DFT results

HSE predicts that a neutral H interstitial in BaCu2GeS4 (P3121) (24-atom cell) has a calculated widest gap near the Fermi level of 1.786 eV, a calculated gap between filled and empty levels of 0.537 eV, a net spin moment of the cell of 1 μB and a largest spin moment on one atom of 0.226 μB. As measured, undoped BaCu2GeS4 (P3121) has a band gap of 2.49 eV (UV-vis diffuse reflectance).
TM predicts that neutral antisite silicon on the palladium sublattice (Si_Pd) in Hf3PdNiSi3 (Amm2, orthorhombic) (48-atom cell) has a density of states within about 0.4 eV of the Fermi level of 0.426 states/eV per atom.
HSE predicts that a (1 0 1)-oriented TaV5W4 surface (P4/mmm, tetragonal) (9.0 Å film) (remark: doubtful: it includes the strain energy of another functional's geometry) has a surface energy of 3.39 J/m².
GGA-PBEsol gives neutral antisite nickel on the aluminum sublattice (Ni_Al) (next to 3 Ni) in NiAgAl3 (R3m, rhombohedral) (35-atom cell, from the pure elements) a formation energy of -0.15 eV.